{"formula": "W₂SeTe₃", "sg": "#187", "case": "ordered P3m1 structure with 15% unlike-atom pairs", "xc": "PET-OMat-S+D3(BJ) (machine-learned potential)", "Hill shear modulus [GPa]": 34.10, "polycrystalline Young's modulus (Hill) [GPa]": 83.33, "highest Γ-point phonon frequency of the simulation cell [cm-1]": 285.4, "energy per atom referenced to the P3m1-ordered phase with 20% unlike pairs [meV atom⁻¹]": 0.358, "ν (Hill average)": 0.222}
{"formula": "Pd₂Co₃", "sg": "#166", "xc": "MEAM (force field)", "Hill shear modulus [GPa]": 94.40, "polycrystalline Young's modulus (Hill) [GPa]": 251.6, "elastic modulus C11 [GPa]": 339.2, "elastic modulus C12 [GPa]": 169.0, "elastic modulus C13 [GPa]": 202.3, "elastic modulus C33 [GPa]": 471.6}
{"formula": "Hf₆BSnSi", "sg": "#174", "xc": "PET-OMat-S (machine-learned potential)", "Hill shear modulus [GPa]": 68.81, "polycrystalline Young's modulus (Hill) [GPa]": 174.9, "elastic modulus C11 [GPa]": 206.3, "elastic modulus C12 [GPa]": 74.16, "elastic modulus C13 [GPa]": 97.90, "elastic modulus C33 [GPa]": 191.2}
{"formula": "wurtzite InP", "sg": "P63mc", "xc": "GFN1-xTB (tight binding)", "Hill shear modulus [GPa]": 25.63, "polycrystalline Young's modulus (Hill) [GPa]": 68.27, "energy difference ΔE with respect to the zincblende phase [meV atom⁻¹]": 12.57, "lab value": "InP (F-43m): shear modulus 34.3 GPa (isotropic average of measured elastic constants), Young's modulus 89 GPa"}
{"formula": "SnGe", "sg": "#216", "xc": "PET-MAD-S 1.6 (machine-learned potential)", "Hill shear modulus [GPa]": 20.51, "polycrystalline Young's modulus (Hill) [GPa]": 54.05, "elastic modulus C11 [GPa]": 67.65, "elastic modulus C12 [GPa]": 40.29, "elastic modulus C44 [GPa]": 26.91}
{"formula": "Ru3Cu3Al2", "sg": "R-3m", "xc": "PET-OMat-S (machine-learned potential)", "Hill shear modulus [GPa]": 43.92, "polycrystalline Young's modulus (Hill) [GPa]": 122.0, "elastic modulus C11 [GPa]": 289.3, "elastic modulus C12 [GPa]": 120.9, "elastic modulus C13 [GPa]": 123.8, "elastic modulus C33 [GPa]": 337.2}
{"formula": "TaNbN₂", "sg": "#7", "xc": "PET-OMAD-S (machine-learned potential)", "Hill shear modulus [GPa]": 194.1, "polycrystalline Young's modulus (Hill) [GPa]": 480.8, "ν (Hill average)": 0.238, "longitudinal sound velocity vl (polycrystalline) [km s⁻¹]": 6.938, "transverse sound velocity vt of the polycrystalline aggregate [km s⁻¹]": 4.066, "elastic-constant Debye temperature TD [K]": 609.6}
{"formula": "HfTi₂SiO₈", "sg": "#12", "xc": "MACE-MPA-0 (machine-learned potential)", "Hill shear modulus [GPa]": 117.5, "polycrystalline Young's modulus (Hill) [GPa]": 298.2, "ν (Hill average)": 0.269, "longitudinal sound velocity vl (polycrystalline) [km s⁻¹]": 8.057, "transverse sound velocity vt of the polycrystalline aggregate [km s⁻¹]": 4.527, "elastic-constant Debye temperature TD [K]": 687.3}
{"formula": "CaSrO₄", "sg": "#12", "xc": "MACE-MPA-0+D3(BJ) (machine-learned potential)", "Hill shear modulus [GPa]": 31.39, "polycrystalline Young's modulus (Hill) [GPa]": 84.45, "highest Γ-point phonon frequency of the simulation cell [cm-1]": 828.3, "ν (Hill average)": 0.345, "longitudinal sound velocity vl (polycrystalline) [km s⁻¹]": 5.897, "transverse sound velocity vt of the polycrystalline aggregate [km s⁻¹]": 2.868}
{"formula": "Lu2CoAl8", "sg": "P4/mmm", "xc": "PET-OMat-S (machine-learned potential)", "Hill shear modulus [GPa]": 66.50, "polycrystalline Young's modulus (Hill) [GPa]": 159.4, "elastic modulus C11 [GPa]": 180.1, "elastic modulus C12 [GPa]": 40.84, "elastic modulus C13 [GPa]": 42.43, "elastic modulus C33 [GPa]": 181.5}
{"formula": "FeCo₃", "sg": "#12", "xc": "MEAM (force field)", "Hill shear modulus [GPa]": 76.07, "polycrystalline Young's modulus (Hill) [GPa]": 203.4, "ν (Hill average)": 0.337, "longitudinal sound velocity vl (polycrystalline) [km s⁻¹]": 6.017, "transverse sound velocity vt of the polycrystalline aggregate [km s⁻¹]": 2.983, "elastic-constant Debye temperature TD [K]": 444.2}
{"formula": "Ni₃SeO₆", "sg": "#146", "xc": "PET-OMat-S (machine-learned potential)", "remark": "not the ground state", "Hill shear modulus [GPa]": 81.74, "polycrystalline Young's modulus (Hill) [GPa]": 209.5, "elastic modulus C11 [GPa]": 293.6, "elastic modulus C12 [GPa]": 120.3, "elastic modulus C13 [GPa]": 91.90, "elastic modulus C33 [GPa]": 252.3}
{"formula": "LaTiSO₆", "sg": "#149", "xc": "MACE-MPA-0 (machine-learned potential)", "Hill shear modulus [GPa]": 56.99, "polycrystalline Young's modulus (Hill) [GPa]": 151.8, "elastic modulus C11 [GPa]": 230.3, "elastic modulus C12 [GPa]": 106.8, "elastic modulus C13 [GPa]": 104.1, "elastic modulus C33 [GPa]": 262.3}
{"formula": "IrNiSi4", "sg": "R-3m", "xc": "MACE-MPA-0 (machine-learned potential)", "Hill shear modulus [GPa]": 37.42, "polycrystalline Young's modulus (Hill) [GPa]": 104.5, "elastic modulus C11 [GPa]": 199.8, "elastic modulus C12 [GPa]": 139.8, "elastic modulus C13 [GPa]": 148.6, "elastic modulus C33 [GPa]": 269.2}
{"formula": "In4TeSe2S", "sg": "P3m1", "xc": "SevenNet-l3i5+D3(BJ) (machine-learned potential)", "Hill shear modulus [GPa]": 10.88, "polycrystalline Young's modulus (Hill) [GPa]": 29.03, "elastic modulus C11 [GPa]": 55.57, "elastic modulus C12 [GPa]": 28.40, "elastic modulus C13 [GPa]": 16.29, "elastic modulus C33 [GPa]": 38.46}
{"formula": "TiO2", "sg": "C2/c", "xc": "PET-MAD-S 1.6 (machine-learned potential)", "Hill shear modulus [GPa]": 12.69, "polycrystalline Young's modulus (Hill) [GPa]": 33.81, "ν (Hill average)": 0.332, "longitudinal sound velocity vl (polycrystalline) [km s⁻¹]": 4.291, "transverse sound velocity vt of the polycrystalline aggregate [km s⁻¹]": 2.153, "elastic-constant Debye temperature TD [K]": 284.4, "lab value": "TiO2 (phase not stated): Poisson's ratio 0.28 (polycrystal, 298 K), transverse speed of sound 5.13 km/s (298 K), Debye temperature 760 K (calorimetric, low-temperature limit); TiO2 (rutile, P42/mnm): shear modulus 111 GPa, longitudinal speed of sound 9.21 km/s; TiO2 (tetragonal): Young's modulus 280 GPa"}